Computed values

compound	symmetry	case	method	volume [Å^3/atom]	lab value
L12 NbRu3	-	ε_[110] = -2.4%, uniaxial	DFT-r2SCAN	14.4	-
ordered MgS0.25Se0.75	Amm2	-	PET-OMat-S (machine-learned potential)	26.0	-
Co2Ti3Al3	P4/mmm	-	DFT-r2SCAN	14.0	-
Ba4NiP	P2/m	-	DFT-r2SCAN	47.7	-
Hf3Ru4Zn	R-3m	+1% biaxial strain in the (0001) plane	DFT-r2SCAN	16.1	-
MnFe3In4	P4/mmm	-	MACE-MPA-0 (machine-learned potential)	16.8	-
Sr6In2O	Fm-3m	+0.5% uniaxial strain along [111]	HSE12s	34.4	-
SrScFe4Ge4	C2/m	-	DFT-PBEsol	15.7	-
Ta2MoGa2	P4/mbm	-	PET-OMAD-S (machine-learned potential)	15.7	-
YOI (yttrium oxide iodide)	R-3m	-	r2SCAN+rVV10	23.4	-
LiNCO	R3m	-	DFT-HSE06	11.0	-
Sc3Au2Al2Zn2	Cm	-	DFT-PBEsol	17.5	-
Cu3Pt2Ni	P3m1	-	SevenNet-l3i5 (machine-learned potential)	13.2	-
Zr4MoN5	R-3m	-	DFT-r2SCAN	11.7	-
Ni3PtCu4	P2/m	-	EAM (force field)	11.5	-
BiGa2AlN4	C2	-	MACE-MPA-0 (machine-learned potential)	13.3	-
GeSc2Te4	R-3m	-	rev-vdW-DF2	30.0	-
Au3Al	I4/mmm	-	DFT-r2SCAN	16.7	-
Ba2ZrSnO6	P4/mmm	-	SCAN	14.5	-
Fe3CoN4	P-43m	+0.5% biaxial strain in the (001) plane	OFR2	9.3	-
TaCo2Ga	P4/mmm	-	DFT-PBEsol	12.8	TaCo2Ga (Fm-3m): volume 12.99 Å³/atom (diffraction)
Th4N2As2SO	C222	-	MACE-MPA-0 (machine-learned potential)	21.2	-
Na6AsPS8	Pm	ε_[001] = -1%, uniaxial	DFT-r2SCAN	26.2	-
KAlSeS	C2	-	PET-OMAD-S (machine-learned potential)	27.7	-